Computed values

| formula | symmetry | method | mean atomic volume [Å³/atom] | measured |
|---|---|---|---|---|
| rhombohedral BiAlO3 | R3c | DFT (r2SCAN) | 11.1 | - |
| Ga4 K1 Li1 Pt3 | P4/mmm | DFT-PBE | 18.3 | - |
| Ca3Be2F10 | P-1 | r²SCAN+rVV10 | 11.9 | - |
| La3SnN | Pm-3m | DFT (r2SCAN) | 26.7 | - |
| Eu1 N2 Ti1 | Pmmn | DFT (r2SCAN) | 13.8 | - |
| Li2Ba3P2 | R-3m | DFT (r2SCAN) | 32.2 | - |
| B2 Co2 Y1 | I4/mmm | r²SCAN+rVV10 | 11.6 | volume 11.84 Å³/atom (diffraction) |
| Cu1 Si1 Te4 Tl1 | I-4 | r²SCAN+rVV10 | 30.4 | - |
| Li2BaCaH6 | Cm | DFT-PBEsol | 10.9 | - |
| Ga3 Hf1 Ru1 | Pm-3m | DFT (r2SCAN) | 15.9 | - |
| Cu8 S9 Sn2 | P1 | DFT-PBEsol | 18.3 | - |
| Mg1 O4 Sc2 | Fd-3m | DFT (r2SCAN) | 11.9 | - |